crystal, space group, system, functional, remark, result, experiment
MoZr2TiSi8, "Amm2, No. 38", in the HfZr2TiSi8 lattice, LAK, -, density of states within about 0.4 eV of the Fermi level 0.415 states/eV per atom, -
fcc Ni, -, in the ferromagnetic phase, optB88-vdW, -, density of states within about 0.4 eV of the Fermi level 1.513 states/eV per atom; spin polarisation near the Fermi level -63.87 %; largest spin moment on one atom 0.607 μB, "Ni (fcc, Fm-3m): ordered moment 0.6 μB (for Ni, 0 K, neutron diffraction)"
Sn3N2P2, P21/m, -, PBEsol, doubtful, density of states within about 0.4 eV of the Fermi level 0.034 states/eV per atom, -
Ti2Si, Fd-3m, -, LAK, -, density of states within about 0.4 eV of the Fermi level 0.695 states/eV per atom, -
SbGa5P3As3, P3m1, at 4.5 GPa, PBEsol, -, density of states within about 0.4 eV of the Fermi level 0.250 states/eV per atom, -
WTi2SnS8, C2/m, +2% uniaxial strain along [001], PBE, -, "density of states within about 0.4 eV of the Fermi level 0.387 states/eV per atom; energy relative to the unstrained cell 1.465 meV/atom; uniaxial stress, positive in tension 1.236 GPa", -
Pb3CdSn2S6, "Cmmm, No. 65", ε_biax = -1.5% in the (100) plane, PBEsol, "doubtful: the average over energy may be far from the value at the Fermi level itself, and can even change the other way", density of states within about 0.4 eV of the Fermi level 0.062 states/eV per atom, -
Ru3RhCo2Al6, Cm, -3.6% biaxial strain in the (001) plane, PBE, doubtful, density of states within about 0.4 eV of the Fermi level 0.432 states/eV per atom, -
YFe3, "R-3m, No. 166", ε_biax = +1.6% in the (0001) plane, PBE, -, "density of states within about 0.4 eV of the Fermi level 0.998 states/eV per atom; spin polarisation near the Fermi level -23.41 %; largest spin moment on one atom 2.274 μB; energy relative to the unstrained cell 3.736 meV/atom; mean in-plane stress, positive in tension 2.419 GPa", "unstrained YFe3 (R-3m): ordered moment 1.77 μB (polycrystal, for Fe, 2 K, mean over Fe sites)"
Nb4Pd3P8, "P-4m2, No. 115", at 9 gigapascals, PBEsol, -, density of states within about 0.4 eV of the Fermi level 0.403 states/eV per atom, -
Nb3Mo3Co7, "R3m, No. 160", uniaxial [0001] strain of -2%, r2SCAN, -, "density of states within about 0.4 eV of the Fermi level 1.113 states/eV per atom; energy relative to the unstrained cell 7.024 meV/atom; uniaxial stress, positive in tension -8.829 GPa", -
Co4GeSi, "Pmc21, No. 26", in the ferromagnetic phase, PBEsol, -, density of states within about 0.4 eV of the Fermi level 1.078 states/eV per atom; spin polarisation near the Fermi level -9.14 %; largest spin moment on one atom 0.434 μB, -
MoSeTe, "P21/m, No. 11", ε_biax = +0.8% in the (001) plane, LDA, -, density of states within about 0.4 eV of the Fermi level 0.379 states/eV per atom, -
Fe2CoPt, "Pmm2, No. 25", ε_biax = +1.6% in the (001) plane, PBE, -, density of states within about 0.4 eV of the Fermi level 0.696 states/eV per atom; spin polarisation near the Fermi level -55.28 %; largest spin moment on one atom 2.898 μB, -
CoNi3Si8, "Pmmm, No. 47", -, WC, "doubtful: the k-mesh, or the interpolation on it, may be too coarse", density of states within about 0.4 eV of the Fermi level 0.191 states/eV per atom, -
Sr3TiMoO7, "I4mm, No. 107", "+3% biaxial strain parallel to (100), zero out-of-plane strain", PBE, -, "density of states within about 0.4 eV of the Fermi level 0.249 states/eV per atom; energy relative to the unstrained cell 23.27 meV/atom; mean in-plane stress, positive in tension 8.706 GPa", -
HfZrVGeO8, "I-4, No. 82", -, PBEsol, -, density of states within about 0.4 eV of the Fermi level 0.193 states/eV per atom; spin polarisation near the Fermi level 96.05 %; largest spin moment on one atom 0.914 μB, -
Pd2NiAg2Cu7, "Pmm2, No. 25", -, r2SCAN+rVV10, -, density of states within about 0.4 eV of the Fermi level 0.416 states/eV per atom, -
Ti2WMoAl12, "I4/mmm, No. 139", at 3 gigapascals, PBEsol, -, density of states within about 0.4 eV of the Fermi level 0.337 states/eV per atom, -
AlTaTe4, P-6m2, -, PBE+rVV10L, -, density of states within about 0.4 eV of the Fermi level 0.666 states/eV per atom, -
IrCo3, P-6m2, -, LDA, -, density of states within about 0.4 eV of the Fermi level 1.140 states/eV per atom; largest spin moment on one atom 1.561 μB, -
Fe, "I4/mmm, No. 139", -, SCAN, -, density of states within about 0.4 eV of the Fermi level 1.061 states/eV per atom; largest spin moment on one atom 2.180 μB, "Fe (fcc, Fm-3m): ordered moment 0.7 μB (for Fe, metastable fcc phase)"
Fe2PtPd, "Pmm2, No. 25", -, PW91, -, density of states within about 0.4 eV of the Fermi level 0.809 states/eV per atom; spin polarisation near the Fermi level -45.41 %; largest spin moment on one atom 3.002 μB, -
Mo3ReS8, "P-6m2, No. 187", -, LDA, -, density of states within about 0.4 eV of the Fermi level 0.257 states/eV per atom, -
WMoS3O, Imm2, -, TPSS, "doubtful: the cells may differ in a second way, such as a distortion that only some of them made, so their differences needn't come from the stated change", density of states within about 0.4 eV of the Fermi level 0.530 states/eV per atom, -
HfZr7N8, C2/m, -1.5% biaxial strain in the (001) plane, PBEsol, -, "density of states within about 0.4 eV of the Fermi level 0.309 states/eV per atom; energy relative to the unstrained cell 7.829 meV/atom; mean in-plane stress, positive in tension -7.349 GPa", -
TaW3S8, Pmm2, -, GFN1-xTB (tight binding), -, density of states within about 0.4 eV of the Fermi level 0.348 states/eV per atom; shear modulus (Hill average) 33.03 GPa; Young's modulus (Hill average) 84.43 GPa; Poisson's ratio (Hill average) 0.278, -
Ti3Mo3C2N4, "P3m1, No. 156", in the Hf3Mo3C2N4 lattice, PBE, -, density of states within about 0.4 eV of the Fermi level 0.501 states/eV per atom, -
Ti2MoWSi8, C222, -, PW91, -, density of states within about 0.4 eV of the Fermi level 0.360 states/eV per atom, -
MgMn, "Pm-3m, No. 221", -, WC, -, density of states within about 0.4 eV of the Fermi level 0.887 states/eV per atom; largest spin moment on one atom 3.691 μB, -
NbWAl10, "P312, No. 149", ε_biax = +0.75% in the (0001) plane, WC, doubtful, density of states within about 0.4 eV of the Fermi level 0.314 states/eV per atom, -
TiMo3Se4Te4, "P3m1, No. 156", -, vdW-DF2, -, density of states within about 0.4 eV of the Fermi level 0.300 states/eV per atom, -